D0c Pt3Al, Ge_{Pt} defect (site 1 of 2), 16.7% Ge
functional: PBEsol
near-Fermi-level density of states (DOS, window half-width ≈ 0.4 eV): 0.428 states/eV per atom

NbWSe2Te2 in No. 8, Bi_{Se} defect (site 1 of 4), 12.5% Bi
functional: HSE06
remark: doubtful: the cells may differ in a second way, such as a distortion that only some of them made, so their differences needn't come from the stated change
near-Fermi-level density of states (DOS, window half-width ≈ 0.4 eV): 0.295 states/eV per atom

PtSbSe(11-20) surface in No. 156, 11.7 Å film
functional: r2SCAN
surface energy γ: 0.75 J/m²

NaO3Cl(001) surface in No. 198, 9.9 Å film
functional: HSE06
nearest-neighbor distance averaged over all atoms: 1.658 Å
slab thickness d between the centres of the outermost atoms: 8.929 Å
minimum nearest-neighbour distance: 1.464 Å

Nb2Co2GaSb in No. 122, niobium-site vanadium, 1 in 8
functional: HSE06
calculated max. energy gap near EF: 1.204 eV
calculated occupied-unoccupied gap: 1.204 eV

Mg2C3(100) surface in No. 12, 4.7 Å film
functional: HSE06
nearest-neighbor distance averaged over all atoms: 1.675 Å
slab thickness d between the centres of the outermost atoms: 4.395 Å
minimum nearest-neighbour distance: 1.322 Å

Ni2Cu7(10-10) surface in No. 162, 7.5 Å film
functional: PBEsol
work function: 4.45 eV

V3O7 in No. 59, N_{O} defect (site 1 of 3), 1 in 28
functional: rVV10
energy of substitution: 3.68 eV

monazite-type LaVO4, P_{O} defect (site 2 of 4), 1 in 16
functional: DD-RSH-CAM
calculated max. energy gap near EF: 3.446 eV
calculated occupied-unoccupied gap: 3.446 eV
total magnetic moment per cell: 1 Bohr magnetons
largest local spin magnetic moment μ_spin: 0.763 Bohr magnetons
lab value: LaVO4 (P21/c): optical gap 3.4 eV (roughly, from a Tauc plot that assumes an indirect gap, at room temperature, by diffuse reflectance, on a polycrystal)

V3Mo3Si2(10-10) surface in No. 155, 5.8 Å film
functional: r2SCAN+D3(BJ)
work function: 4.15 eV

Sr2CeO4 in No. 55
functional: PBEsol
V/N: 16.0 Å3/atom

La2SSe2 in No. 63
functional: BEEF-vdW
optical transition energy (median): 4.789 eV

Hf3ZrS2Se6 in Pm, sheet, 2 layers
functional: rVV10
cleaving energy: 0.40 J/m²

Pt2AuSn4 in R-3m, Al substituting for Sn (6-fold site), 1 in 16
functional: SOGGA
near-Fermi-level density of states (DOS, window half-width ≈ 0.4 eV): 0.344 states/eV per atom

V2PtSi2 in No. 127
functional: PBEsol
elastic stiffness c33: 238.6 GPa
elastic stiffness c44: 139.0 GPa
Voigt-Reuss-Hill Poisson ratio ν_VRH: 0.281
longitudinal wave speed cL in a polycrystal: 6.283 km/s
polycrystalline transverse sound velocity: 3.465 km/s
Debye temperature ΘD from the average sound velocity: 486.1 K

CaI2 in R-3m, neutral I vacancy, 36-atom cell, I-rich
functional: rVV10
defect formation energy: 4.00 eV

Ge3C4 in No. 8, P_{Ge} defect (site 4 of 6), 1 in 18
functional: r2SCAN+SOC
near-Fermi-level density of states (DOS, window half-width ≈ 0.4 eV): 0.144 states/eV per atom

KRb2Tl3I6 in C2/m
functional: r2SCAN
enthalpy of formation: -1.35 eV/atom

HgCrF6 in No. 148, neutral V_{Cr} defect, 32-atom cell
functional: B1WC
calculated occupied-unoccupied gap: 0.000 eV
total magnetic moment per cell: 2 Bohr magnetons
largest local spin magnetic moment μ_spin: 1.018 Bohr magnetons

SrAu10Zn2 in No. 2, neutral Zn_{i} defect, 26-atom cell
functional: PBEsol
near-Fermi-level density of states (DOS, window half-width ≈ 0.4 eV): 0.295 states/eV per atom

ScZr2Zn5(100) surface in No. 139, 11.1 Å film
functional: LDA
work function: 3.67 eV

Sr2In3Bi2 in No. 12
functional: PBEsol
near-Fermi-level density of states (DOS, window half-width ≈ 0.2 eV): 0.486 states/eV per atom

HfZrVS6 in No. 149
functional: PBEsol
near-Fermi-level density of states (DOS, window half-width ≈ 0.2 eV): 0.531 states/eV per atom
spin polarisation near the Fermi level: 95.72 %
largest local spin magnetic moment μ_spin: 1.315 Bohr magnetons

Ge2As2Te5 in No. 164, W_{As} defect, 1 in 8
functional: r2SCAN
total magnetic moment per cell: 3 Bohr magnetons
largest local spin magnetic moment μ_spin: 2.136 Bohr magnetons